Simulation summary

[DFT-PBE] Bi2K2Ni in Cmcm: D_calc = 5.43 g cm⁻³, energy relative to the most stable decomposition products = 69 meV per atom, E_coh = 2.54 eV atom⁻¹, N(E_F) = 0.314 per eV per atom
[hybrid DFT (HSE06)] RbTlSe2 in I4/mcm: calculated band-gap energy = 1.91 eV
[DFT (r2SCAN)] table salt (NaCl): D_calc = 2.20 g cm⁻³, energy relative to the most stable decomposition products = -504 meV per atom, E_coh = 3.28 eV atom⁻¹; vs experimental value: density 2.16 g/cm³ (face-centred cubic), cohesive energy 3.3 eV per atom (single crystal, 0 K, Born-Haber cycle)
[DFT (r2SCAN)] F4InLi in I4_1/a: D_calc = 5.01 g cm⁻³, energy relative to the most stable decomposition products = -26 meV per atom, E_coh = 4.20 eV atom⁻¹
[r2SCAN+U] F6HfMn in Pmn2_1: calculated direct band gap = 5.79 eV
[DFT (r2SCAN)] β-lead monoxide: atomic volume = 20.5 Å³ per atom; vs experimental value: volume 19.08 Å³/atom (diffraction)
[DFT (r2SCAN)] Al2BaO7Sb2 in R32: atomic volume = 17.2 Å³ per atom
[r2SCAN+U] F7NiRh in P-1: total magnetic moment per atom = 0.44 Bohr magnetons per atom
[DFT (r2SCAN)] Hg2K in Fmmm: ΔH_f = -0.29 eV atom⁻¹; vs experimental value: Hg2K (orthorhombic, Imma): formation enthalpy -18.5 kcal/mol (298 K)
[r2SCAN+rVV10] Br10Fe2Hf in P-1: atomic volume = 28.8 Å³ per atom
[r2SCAN+U] Ac3Fe4LaO12 in P4/nbm: ΔH_f = -2.84 eV atom⁻¹
[DFT-PBE] MgTiCo2 in Fm-3m: calculated band-gap energy = 0.00 eV
[hybrid DFT (HSE06)] Rb3LuAs2O6 in P-3m1: total magnetic moment per atom = 0.00 Bohr magnetons per atom
[r2SCAN+U] Eu2PdRh in Amm2: energy of the trivalent state relative to the divalent state = 0.22 eV per ion, volumetric shrinkage −ΔV/V on valence change from 2+ to 3+ = 11.1 %
[DFT (r2SCAN)] CoSeTe in Pmn2_1: D_calc = 7.40 g cm⁻³, energy relative to the most stable decomposition products = 10 meV per atom, E_coh = 3.42 eV atom⁻¹, N(E_F) = 0.25 per eV per atom
[r2SCAN+rVV10] barium zinc oxysulfide (BaZnOS) in Cmcm: B_0 = 71 GPa
[DFT-PBE] BaKNb2O6 in P4/mmm: atomic volume = 13.5 Å³ per atom
[DFT-PBE] CsCrBr4 in C2/c: D_calc = 3.03 g cm⁻³, energy relative to the most stable decomposition products = 48 meV per atom, E_coh = 2.86 eV atom⁻¹
[DFT (r2SCAN)] Co6Ga5Ge2 in R-3m: shear elastic modulus = 79 GPa, Young's modulus E = 206 GPa
[DFT (r2SCAN)] FeCoRhGe in F-43m: D_calc = 9.41 g cm⁻³, energy relative to the most stable decomposition products = 133 meV per atom, E_coh = 4.93 eV atom⁻¹, N(E_F) = 0.59 per eV per atom
[AFQMC on cohesion (with the RPA's size correction)] rock-salt silver(I) chloride: AFQMC atomization energy per atom = 2.79 eV atom⁻¹, fraction of the cohesive energy due to electron correlation = 39 %; vs experimental value: cohesive energy 545 kJ/mol (heats of formation)
[r2SCAN+U+V] CoICl in Cc, element: Co: mean Hubbard parameter U from r2SCAN linear-response calculations = 4.51 eV, mean linear-response V (metal–ligand, r2SCAN) = -0.24 eV
[DFT-PBE] Nd2Tl in P6_3/mmc (remark: 4f moments left out): total magnetic moment per atom = 0.26 Bohr magnetons per atom
[HSEsol] Cs3S3Sb in R3c: calculated direct band gap = 3.41 eV, calculated band gap including spin-orbit coupling = 3.31 eV, D_calc = 3.83 g cm⁻³, energy relative to the most stable decomposition products = 15 meV per atom